r2SCAN gives orthorhombic Sn3SiGe4 [No. 38] an energy of formation of 0.10 eV/atom.
r2SCAN predicts that trigonal TiZrTa2N4 [No. 156] has a phonon-limited resistivity at 300 K of 70.0 μΩ cm.
r2SCAN predicts that monoclinic SnCsFBr2 [No. 11] (P = 6 GPa) (remark: doubtful: two programs disagree under PBEsol) has a lowest optical phonon at the zone centre (negative if imaginary) of 49.96 cm⁻¹.
SevenNet-0 (machine-learned potential) predicts that hexagonal CuTi3Zr3Se2 [No. 189] has an elastic constant C44 of 37.89 GPa, a Poisson's ratio (Hill average) of 0.418, a longitudinal speed of sound in a polycrystal of 4.482 km/s, a transverse speed of sound in a polycrystal of 1.684 km/s and an elastic Debye temperature of 217.6 K.
r2SCAN predicts that tetragonal Al2MgS4 [No. 111] (remark: without LO-TO splitting) has a top optical phonon of 491 cm-1.
PBEsol gives cubic GaIn3 [No. 221] (remark: without LO-TO splitting) a top optical phonon of 123 cm-1.
r2SCAN+rVV10+SOC predicts that tetragonal Al3Rh2Ta [No. 123] has a density of states within about 0.4 eV of the Fermi level of 0.327 states/eV per atom.
PBEsol+SOC gives VFeRhPt [Pmmm] (+1% uniaxial strain along [001]) (remark: doubtful) a net moment of 0.43 μB/atom.
WC gives orthorhombic ZnHg3Se2Te2 [No. 38] a volume of 30.0 Å³/atom.
PBEsol predicts that Ba2CuAu [P63/mmc] (+0.75% uniaxial strain along [1-100]) has a lowest optical phonon at the zone centre (negative if imaginary) of 11.93 cm⁻¹.
HSE06 gives Ba2MgMoO6 [Fm-3m] a lattice constant a of 8.075 Å, a density of 6.193 g/cm³ and a mean distance to the nearest neighbour of 2.124 Å. When it is measured, a = 8.084 Å.
r2SCAN gives orthorhombic ZnSiO3 [No. 38] (remark: without LO-TO splitting) a top optical phonon of 1003 cm-1.
HSE06 gives tetragonal CdLiCsSe2 [No. 119] (keeping the CsLiCdS2 lattice) a calculated smallest direct gap of 2.889 eV.
r2SCAN gives Cd6S5Te [Cm] a mean distance from the Cd site to its 4 nearest neighbours of 2.597 Å.
PBEsol predicts that rhombohedral ZnNa4AsP [No. 160] has an energy of formation of -0.37 eV/atom.
HSE06 gives hexagonal IrLu [No. 194] (+2.4% [0001] uniaxial strain) a volume of 21.5 Å³/atom. In the lab, unstrained IrLu (Pm-3m) shows a volume of 18.50 Å³/atom (diffraction).